Calculated properties

compound & space group & case & theory & remark & result & expt. \\
\hline
In$_{2}$SbSe(110) surface & P4/mmm, No. 123 & 14.8 Å film & r2SCAN+D4+SOC & doubtful & work function 4.4 eV & - \\
Y$_{8}$Ge$_{5}$S & I$\bar{4}$, No. 82 & As at the Ge position (As$_{Ge}$) (site 2 of 2), 1 in 10 & DFT (PBEsol) & - & substitutional energy -0.9 eV & - \\
ordered Ga$_{0.75}$Al$_{0.25}$P$_{0.5}$As$_{0.5}$ & Fmm2, No. 42 & - & GFN1-xTB (tight binding) & - & elastic Debye temperature θ$_{D}$ 329.9 K & - \\
Y$_{3}$Sb$_{2}$S & P$\bar{3}$m1, No. 164 & - & MVS & - & calculated band-gap energy 0.0 eV & - \\
Ta$_{4}$AlSi & I422, No. 97 & Ti at the Ta position (Ti$_{Ta}$), 1 in 16 & HSE06 hybrid DFT & - & average DOS within approximately ±0.4 eV of the Fermi level 0.458 states/eV per atom & - \\
Co3PdN & Pm-3m & In substituting for Pd, 1 in 8 & HSE06 hybrid DFT & - & average DOS within approximately ±0.4 eV of the Fermi level 0.242 states/eV per atom; spin polarization around the Fermi energy -62.12 %; net magnetic moment of the simulation cell (spin only) 45.55 μB; maximum local spin moment 2.086 μB & - \\
Y$_{6}$RuSb$_{2}$ & P$\bar{6}$2m, No. 189 & neutral Y monovacancy (V$_{Y}$) (11-fold site), 27-atom cell, from the pure elements & HSE06 hybrid DFT & doubtful: it includes the strain energy of another functional's geometry & defect formation enthalpy ΔH$_{f}$ 1.7 eV & - \\
V$_{2}$Sn(100) surface & I4/mmm, No. 139 & 4.8 Å film & HSE06 hybrid DFT & - & average DOS within approximately ±0.2 eV of the Fermi level 0.441 states/eV per atom & - \\
CoTe & P4/nmm, No. 129 & two-dimensional (2D) nanosheet, 3 layers & r2SCAN+rVV10 & - & mean distance to the closest neighbouring atom 2.454 Å; z$_{max}$ − z$_{min}$ of the atomic positions 15.32 Å; mean interlayer spacing ⟨d⟩ 6.049 Å & - \\
Li$_{4}$OBr$_{2}$ & I4/mmm, No. 139 & - & r2SCAN meta-GGA & - & mean atomic volume 15 Å³/atom & - \\
Y$_{2}$PtIn(110) surface & P4/mmm, No. 123 & 5.0 Å film & rMS-RPBEl & - & average DOS within approximately ±0.2 eV of the Fermi level 0.863 states/eV per atom & - \\
Fe$_{8}$Al$_{2}$Si & C2/m, No. 12 & - & HSE06 hybrid DFT & - & magnetization M 1.9 μB/atom & - \\
Ge7Si7C2 & P1 & In substituting for Si (site 2 of 7), 1 in 14 & MS0 & doubtful: it includes the strain energy of another functional's geometry & substitutional energy 1.5 eV & - \\
MoCl$_{4}$ & C2/m, No. 12 & - & HSE06 hybrid DFT & doubtful: it includes the strain energy of another functional's geometry & ΔH$_{f}$ -0.9 eV atom⁻¹ & formation enthalpy -504.2 kJ/mol (monoclinic, 298 K) \\
Co$_{2}$B & I4/mcm, No. 140 & - & SOGGA & - & average DOS within approximately ±0.4 eV of the Fermi level 1.063 states/eV per atom; spin polarization around the Fermi energy -48.27 %; maximum local spin moment 0.947 μB & ordered moment 0.81 μB (single crystal, for Co, magnetometry) \\
LiH$_{2}$N & C2/c, No. 15 & - & HSE06+D3 & doubtful: two programs disagree under rVV10 & lattice constant b 10.27 Å & - \\
Co$_{3}$Al$_{2}$Si(110) surface & P4/mmm, No. 123 & 3.9 Å film & HISS & doubtful & spin polarization around the Fermi energy 45.24 % & - \\
Ti$_{2}$Cr$_{2}$CN$_{3}$ & R$\bar{3}$m, No. 166 & neutral Cr monovacancy (V$_{Cr}$), 32-atom cell & r2SCAN meta-GGA & - & average DOS within approximately ±0.4 eV of the Fermi level 0.410 states/eV per atom; spin polarization around the Fermi energy 27.14 %; net magnetic moment of the simulation cell (spin only) 15.02 μB; maximum local spin moment 2.312 μB & - \\
Sc2Te3 & R-3c & - & PET-OMat-S+D3(BJ) (machine-learned potential) & - & ΔH$_{f}$ -1.2 eV atom⁻¹ & - \\
InSeO3F & P21/m & (100) surface, 8.4 Å film & r2SCAN meta-GGA & - & electron affinity (EA) 4.7 eV & - \\
PtAgCu3 & I4mm & neutral Pt-on-Cu antisite (next to 9 Cu and 4 Pt), 25-atom cell, from the pure elements & r2SCAN meta-GGA & - & defect formation enthalpy ΔH$_{f}$ 0.0 eV & - \\
LiGaI$_{4}$ & I$\bar{4}$, No. 82 & Al at the Ga position (Al$_{Ga}$), 1 in 5 & DFT (PBEsol) & - & calculated largest gap near E$_{F}$ 2.620 eV; calculated energy separation between the highest filled and lowest empty states 2.620 eV & - \\
ordered LaScHf$_{0.5}$Zr$_{0.5}$Pt$_{2}$ & C222, No. 21 & - & HSE06 hybrid DFT & - & ΔH$_{f}$ -1.1 eV atom⁻¹ & - \\
Ba$_{2}$SrV$_{2}$O$_{8}$ & R$\bar{3}$m, No. 166 & - & HSE06 hybrid DFT & - & D$_{calc}$ 4.890 g/cc; mean distance to the closest neighbouring atom 1.898 Å; unit-cell edge length a 5.766 Å; unit-cell parameter c 20.95 Å; mean nearest-neighbour (NN) distance of barium for a coordination number of 6 2.812 Å; mean nearest-neighbour (NN) distance of strontium for a coordination number of 6 2.661 Å & - \\